Computed values

GGA-PBE gives SnGeSi8 (R3m) (-0.75% biaxial strain in the (0001) plane) a lattice strain Δd/d0 of the (0001) planes of 0.342 %.
Experimentally, unstrained Si3N4 (P63/m) has an electronic permittivity of 4. GGA-PBEsol predicts that β-Si3N4 (P63/m) (+3.6% biaxial strain in the (0001) plane) has a frequency of the lowest Γ-point optical mode (negative values denote imaginary frequencies) of 191.3 1/cm and a direction-averaged optical dielectric constant of 4.428.
GLLB-SC predicts that calcite-type GaBO₃ (ε_[11̄00] = -1.5%, uniaxial) has an effective mass of electrons of 0.53 m_e.
DFT-LDA gives trigonal GeSe₂ (P3̄m1, #164) (remark: without LO-TO splitting) a highest phonon wavenumber at q = 0 (without LO–TO splitting) of 274 1/cm.
SCAN gives monoclinic Pb₃Nb₂SnO₉ (Cm, #8) (in the Pb₃Ti₂SnO₉ lattice) a density of states N(E) averaged over approximately EF ± 0.4 eV of 0.342 states/eV per atom.
GGA-PBEsol predicts that Al3AsSb2 (I-4m2) (remark: without LO-TO splitting) has a highest phonon wavenumber at q = 0 (without LO–TO splitting) of 349 1/cm.
GGA-PBE gives orthorhombic Ti₂CN (Pmm2, #25) a cell parameter a of 2.689 Å, a unit-cell edge length b of 2.978 Å, a lattice constant c of 5.154 Å, a ρ of 4.898 g/cm^3, a mean distance to the closest neighbouring atom of 2.179 Å and a minimum first-shell distance around N of 2.176 Å.
Experimentally, unstrained Ba2TiOF6 (Cc) has a volume of 15.49 Å³/atom (diffraction). PET-OMat-S (machine-learned potential) predicts that monoclinic Ba₂TiOF₆ (Cc, #9) (ε_[010] = +1.5%, uniaxial) has a V/N of 16.2 Å3/atom.
r2SCAN meta-GGA predicts that Au3Si (Fm-3m) has a ρ of 14.88 g/cm^3, a mean distance to the closest neighbouring atom of 2.820 Å, a cell parameter a of 6.513 Å and a ⟨d⟩ from the Si site to its 8 NNs of 2.820 Å.
PW91 gives trigonal IrRh₂ (P3̄m1, #164) a calculated band gap of 0.00 eV.
GGA-PBEsol predicts that monoclinic NaLiMn₂Se₄ (Pm, #6) has a calculated band gap of 0.00 eV.
GGA-PBE gives monoclinic Al₇P₃As₄ (C2, #5) ((001) plane strained biaxially by -2%) a V/N of 21.8 Å3/atom.
GGA-PBE predicts that orthorhombic Pr₅Fe₂Ga₃ (Cmcm, #63) has a V/N of 24.8 Å3/atom.
PET-OMat-S (machine-learned potential) gives tetragonal Mn₂NiAu (P4/mmm, #123) a G_VRH of 47.50 GPa, a Hill Young's modulus EH of 128.9 GPa, a second-order elastic constant C11 of 182.4 GPa, a second-order elastic constant C12 of 118.2 GPa, a second-order elastic constant C13 of 141.7 GPa and a second-order elastic constant C33 of 196.9 GPa.
SCAN predicts that orthorhombic La₂YTaO₇ (Cmmm, #65) (P = 2.5 GPa) has a V/N of 14.3 Å3/atom.
MACE-MPA-0 (machine-learned potential) predicts that orthorhombic Al₃B₄N₆P (Imm2, #44) ((100) plane strained biaxially by +3%) has a strain energy Es of 23.45 meV per atom and an average in-plane normal stress (+ tensile, − compressive) of 14.02 GPa.
DFT-LDA gives monoclinic ordered CdS₀.₁₂₅Se₀.₈₇₅ (Pm, #6) (applied [100]–[010] shear of +4.5%) a hole effective mass mh* harmonically averaged over directions of 0.153 m_e, a strain energy Es of 2.499 meV per atom and a stress in shear of 0.660 GPa.
DFT-LDA predicts that triclinic YTaBr₇Cl (P1, #1) ((100) plane strained biaxially by +2.4%) has a hole effective mass mh* harmonically averaged over directions of 0.991 m_e, a strain energy Es of 3.574 meV per atom and an average in-plane normal stress (+ tensile, − compressive) of 0.833 GPa.
Measurements on TiN (Fm-3m) find a volume of 9.49 Å³/atom (diffraction). DFT-LDA predicts that B3 TiN has a V/N of 11.5 Å3/atom.
PET-OMat-S (machine-learned potential) gives trigonal TiVNbN₃ (P3m1, #156) an E_form of -1.23 eV/atom.
GGA-PBEsol gives orthorhombic SnGe₂N₄ (Imma, #74) a hole effective mass mh* harmonically averaged over directions of 0.677 m_e, a G_VRH of 138.3 GPa, a Hill Young's modulus EH of 338.9 GPa, a Poisson's ratio νH in the Hill approximation of 0.226 and an empirical-model Hv of 20.88 GPa.
SevenNet-l3i5 (machine-learned potential) gives trigonal Hg₂Cd₄Se₅Te (P3m1, #156) a second-order elastic constant C44 of 10.78 GPa, a Poisson's ratio νH in the Hill approximation of 0.367, an isotropic aggregate VP of 3.073 km s⁻¹, a transverse sound velocity vt of the polycrystalline aggregate of 1.409 km s⁻¹ and a Debye temperature from elastic wave velocities of 150.0 K.
r2SCAN meta-GGA gives hexagonal TiZn (P6̄m2, #187) (remark: doubtful: it includes the strain energy of another functional's geometry) an energy per atom referenced to the CsCl-type structure of 230.3 meV per atom.
As measured, Ba2BiTaO6 (R-3) has a band gap of 3.2 eV (film, 40 nm, optical absorption). DFT-LDA gives orthorhombic Ba₂BiTaO₆ (Pmm2, #25) ((100) plane strained biaxially by +4.5%) a calculated minimum direct energy gap of 1.992 eV.